First-principles data

| crystal | space group | system | method | remark | result | experimental value |
|---|---|---|---|---|---|---|
| CoNiSi2 | Pmn2_1 | - | DFT (PBE) | - | mean atomic volume 12.0 Å³/atom | - |
| BiSi3 | Im-3m | +1% biaxial strain in the (001) plane | WC | - | DOS within ~0.2 eV of EF 0.551 states/eV per atom; strain energy per atom 2.585 meV atom⁻¹; mean biaxial stress (tension positive) 2.026 GPa | - |
| inverse spinel magnesium orthostannate | Imma | - | PET-MAD-S 1.6 (machine-learned potential) | - | mean atomic volume 11.5 Å³/atom | - |
| Ta (tantalum) | Im-3m | (001) plane strained biaxially by +1.5%, remaining dimensions unchanged | DFT (PBEsol) | - | average distance from each atom to its closest neighbor 2.872 angstrom; shortest Ta–neighbor distance in the first coordination shell 2.872 angstrom; longest Ta–neighbour distance in the first coordination sphere 2.872 angstrom | - |
| Al4B2N3Sb3 | P3m1 | - | revTPSS | - | DOS within ~0.4 eV of EF 0.234 states/eV per atom | - |
| ordered W0.5Mo0.5SSe | P3m1 | +1% strain applied along the [11-20] axis | GW (G0W0 from PBEsol) | - | calculated electronic band gap 1.13 eV | W0.5Mo0.5SSe (alloy, P63/mmc): optical gap 1.74 eV (nanostructure, UV-Vis absorbance) |
| Fe13Ge3 | Pm-3m | - | DFT (PBE) | - | net magnetization 1.55 μ_B/atom | - |
| ordered Ge0.25Si0.75 | P-6m2 | biaxially strained by +0.75% in the (11-20) plane | Tersoff (force field) | without LO-TO splitting | maximum zone-center phonon frequency (no LO-TO splitting) 517 cm-1 | Ge0.25Si0.75 (diamond-type random alloy, Fd-3m): highest zone-centre phonon 502 cm⁻¹ (film, 300 K, Raman scattering) |
| Au2Ag | P6_3/mmc | - | optB88-vdW | - | DOS within ~0.2 eV of EF 0.249 states/eV per atom | - |
| Nb2CSn MAX phase | P63/mmc | - | DFT (PBEsol) | - | DOS within ~0.2 eV of EF 0.431 states/eV per atom | - |
| ordered Sn1.5Si3.5C | P3m1 | P = 8 GPa | DFT (r2SCAN) | - | DOS within ~0.4 eV of EF 0.217 states/eV per atom | - |
| HfPtSi | F-43m | - | DFT (PBE) | - | static relative permittivity 19.5 | - |
| Rb4PtPdC4 | P-3m1 | biaxially strained by +3% in the (0001) plane | DFT (PBEsol) | without LO-TO splitting | maximum zone-center phonon frequency (no LO-TO splitting) 1819 cm-1 | - |
| R8 germanium | - | - | GFN1-xTB (tight binding) | - | mean atomic volume 22.4 Å³/atom | Ge (Fd-3m): volume 22.63 Å³/atom (298 K, diffraction) |
| ordered In0.5Ga0.5Te | - | isolated sheet | PBE+D3(BJ) | doubtful | E_vac − E_CBM 3.89 eV | - |
| 8H-zinc sulfide | - | P = 2 GPa | DFT (LDA) | - | mean atomic volume 18.5 Å³/atom | ZnS (8-layer polytype, P63mc) at ambient pressure: volume 19.71 Å³/atom (diffraction) |
| KRbCd2O3 | R-3m | P = 2 GPa | hybrid DFT (HSE06) | - | calculated electronic band gap 0.37 eV | - |
| Ta4CN | P31m | - | DFT (PBEsol) | - | DOS within ~0.4 eV of EF 0.332 states/eV per atom | - |
| LaInSb | I4_1md | - | DFT (PBE) | - | ΔEf -0.60 eV per atom | - |
| ordered W0.375Mo0.625 | Cmm2 | - | EAM (force field) | - | mean atomic volume 15.8 Å³/atom | - |
| Pd3NiGe4 | Pm | P = 7.5 GPa | RPBE | - | DOS within ~0.2 eV of EF 0.291 states/eV per atom | - |
| ordered Hf0.25Zr0.75O2 | P-4m2 | biaxially strained by +1.6% in the (001) plane | revPBE | - | calculated smallest direct gap 3.965 eV | - |
| PtSSe | P6_3mc | - | MACE-MPA-0+D3(BJ) (machine-learned potential) | - | energy difference ΔE with respect to the P3m1 arrangement having 25% dissimilar-atom pairs -8.524 meV atom⁻¹ | - |
| Co2GaO3F | Pnma | - | DFT (r2SCAN) | - | maximum spin magnetic moment on a single atom 2.710 Bohr magnetons | - |